MnAgGa in P63/mmc was studied in PET-OMat-S (machine-learned potential), where its compression modulus equals 85 GPa.
Within GGA-PBEsol, SrCaPtAu in F-43m is found to have a c44 of 23.48 GPa, a direction-averaged Drude plasma frequency of 5.600 eV, a (ρλ)_avg over directions of 12.57 10⁻¹⁶ Ω m², a ν (Hill average) of 0.330, a longitudinal sound velocity v_l (polycrystalline) of 3.133 km/s and a polycrystalline transverse sound velocity of 1.578 km/s.
CaIn2PbIBr5 in P1 was studied in r²SCAN, where its E_form equals -1.35 eV/atom.
Ba2MgIn3 in Cm (+1.5% biaxial strain in the (001) plane, other dimensions held) was studied in GGA-PBEsol, where its lowest optical-branch frequency at the BZ center (negative for an imaginary mode) equals 56.36 cm⁻¹.
Mg3Mn3Se4Te2 in P3m1 was studied in r²SCAN (remark: not the ground state), where its cell length a equals 4.300 Å, its lattice constant c equals 21.12 Å, its density equals 3.972 g/cm^3 and its avg. NN distance r_NN equals 2.589 Å.
Within PET-OMat-S (machine-learned potential), CuCrO2 in Cmcm (+1.5% uniaxial strain along [100]) is found to have a volume per atom of 11.6 A^3/atom. As measured, unstrained CuCrO2 (R-3m) has a volume of 10.91 Å³/atom (diffraction).
LaTlO3 in P63/mmc was studied in r²SCAN, where its lowest optical-branch frequency at the BZ center (negative for an imaginary mode) equals -47.07 cm⁻¹, its direction-averaged optical dielectric constant equals 4.909, its long-wavelength refractive index n_∞ averaged over polarisation directions equals 2.216 and its double refraction (n_e − n_o) equals 0.002.
Ni2CuAl in P4/mmm was studied in SevenNet-l3i5 (machine-learned potential), where its compression modulus equals 176 GPa.
Within HSE, AgInGeTeS3 in P1 (remark: doubtful: it includes the strain energy of another functional's geometry) is found to have an energy relative to the composition-weighted average of AgInGeS4 and AgInGeTe4 in their I-4 forms of 14.06 meV atom⁻¹.
Ca3In2Al in P4/mmm was studied in rev-vdW-DF2 (remark: doubtful: it includes the strain energy of another functional's geometry), where its E_form equals -0.42 eV/atom.
Within BEEF-vdW, BaPtCd in Cmcm is found to have a volume per atom of 30.0 A^3/atom.
Within PET-OMat-S (machine-learned potential), Ga3AlSb3As in Pm is found to have a volume per atom of 28.5 A^3/atom.
Within r2SCAN+D3(BJ)+SOC, TiMo7 in P4/mmm is found to have a DOS within ~0.2 eV of E_F of 0.474 states/eV per atom.
LaRh2B2P in I4/mmm was studied in HSE, where its compression modulus equals 153 GPa.
Within GGA-PBEsol, NaBiS2 in R3m is found to have a Debye temperature (elastic) of 218.4 K.
ZrInSn2 in P4/mmm was studied in r2SCAN-L, where its DOS within ~0.2 eV of E_F equals 0.712 states/eV per atom and its ⟨v_F⟩ equals 5.491 10⁵ m/s.
ReRh2 in Immm was studied in r2SCAN+rVV10, where its DOS within ~0.2 eV of E_F equals 0.821 states/eV per atom and its ⟨v_F⟩ equals 4.839 10⁵ m/s.
BaTiP2O8 in P-3m1 was studied in GGA-PBEsol, where its E_form equals -2.80 eV/atom.
Within PET-OMat-S (machine-learned potential), SbAsO4 in I41md is found to have a lowest optical-branch frequency at the BZ center (negative for an imaginary mode) of -114.4 cm⁻¹.
Cd4MgSe2Te3 in R3m was studied in PET-MAD-S 1.6+D3(BJ) (machine-learned potential), where its E_form equals -0.72 eV/atom.
NaCl-type TlI (on the lattice of TlAt) was studied in DD-r2SCANH, where its calculated minimum direct energy gap equals 3.537 eV. As measured, unstrained TlI (Cmcm) has a band gap of 2.8 eV.
HfMoWO8 in P3m1 was studied in DFT-LDA, where its volume per atom equals 15.4 A^3/atom.
Within HSE06+D3(BJ), AgSbS2 in Pnma is found to have a compression modulus of 47 GPa.
V2CrW3Pt6 in C2/m was studied in r²SCAN (remark: not the ground state; doubtful), where its E_form equals -0.34 eV/atom.
Ge5Sn3 in R3m was studied in GGA-PBEsol, where its volume per atom equals 27.2 A^3/atom.
Within PET-OMat-S (machine-learned potential), B2 SrO is found to have an energy relative to the rock-salt phase of 425.4 meV atom⁻¹.
Ag2LiInBr2Cl4 in P1 was studied in PBEsol+D3(BJ) (remark: doubtful: it includes the strain energy of another functional's geometry), where its E_form equals -1.00 eV/atom.
Ca2Cu3Si in R-3m was studied in SG4, where its E_form equals -0.22 eV/atom.
Sc2N in R-3m was studied in r2SCAN+SOC, where its E_form equals -1.44 eV/atom.
Within HSE, KLi2Bi in Pmmn is found to have a calculated VBM–CBM gap of 0.76 eV.
Ba2HfS4 in I4/mmm (-0.75% biaxial strain in the (001) plane) was studied in r²SCAN, where its cell length a equals 4.910 Å, its lattice constant c equals 15.87 Å, its density equals 5.049 g/cm^3, its avg. NN distance r_NN equals 2.672 Å, its shortest bond length from Ba to its first coordination sphere equals 3.098 Å and its maximum distance from Ba to its first-shell neighbors equals 3.485 Å. Experimentally, unstrained Ba2HfS4 (I4/mmm) has a = 4.834, c = 15.842 Å (powder X-ray diffraction).
K5BrI4 in I4/mmm was studied in PET-MAD-S 1.6 (machine-learned potential), where its G_VRH equals 7.33 GPa, its polycrystalline Young's modulus (Hill) equals 18.36 GPa, its c11 equals 21.70 GPa, its c12 equals 12.45 GPa, its c13 equals 2.85 GPa and its c33 equals 31.81 GPa.